## Sc2BO in P-3m1
DFT (r2SCAN) results
volume: 12.3 Å³ per atom

## hexagonal YCuIn in P6̄2m
DFT (r2SCAN) results
volume: 20.9 Å³ per atom

## hexagonal HfZr₂O₃ in P6̄2c
DFT (r2SCAN) results
volume: 12.7 Å³ per atom

## BiInHf2O8 in P2
DFT (r2SCAN) results
volume: 12.6 Å³ per atom

## orthorhombic Mg₂Ir₂Si in Immm
DFT-PBEsol results
volume: 16.5 Å³ per atom

## hexagonal WMoC₂ in P6̄m2
DFT (r2SCAN) results
volume: 10.4 Å³ per atom

## cubic Hf₂OsZn in Fm3̄m
DFT-PBEsol results
volume: 17.2 Å³ per atom

## cubic Ba₂HfTiO₆ in Fm3̄m
DFT (r2SCAN) results
volume: 13.6 Å³ per atom

## Hf5Al3N in P63/mcm
DFT (r2SCAN) results
volume: 17.6 Å³ per atom

## orthorhombic TlCuTiTe₃ in Cmcm
DFT (r2SCAN) results
volume: 27.3 Å³ per atom

## tetragonal YNi₂Si₂ in P4/nmm
DFT (r2SCAN) results
volume: 14.7 Å³ per atom
measured: YNi2Si2 (I4/mmm): volume 14.97 Å³/atom (diffraction)

## RhPtBe4 in F222
revTPSS results
volume: 10.1 Å³ per atom

## monoclinic LaYScAlO₆ in Pc
DFT (r2SCAN) results
volume: 11.7 Å³ per atom

## rhombohedral NaNd₃Pt₈ in R3m
DFT (r2SCAN) results
volume: 19.0 Å³ per atom

## orthorhombic TaW₃B₂ in Fmm2
DFT (r2SCAN) results
volume: 12.6 Å³ per atom

## trigonal Y₂O₂(O₂) in P3₁21
B3LYP results
volume: 13.1 Å³ per atom
measured: Y2O2(O2) (P21/c): volume 17.16 Å³/atom (diffraction)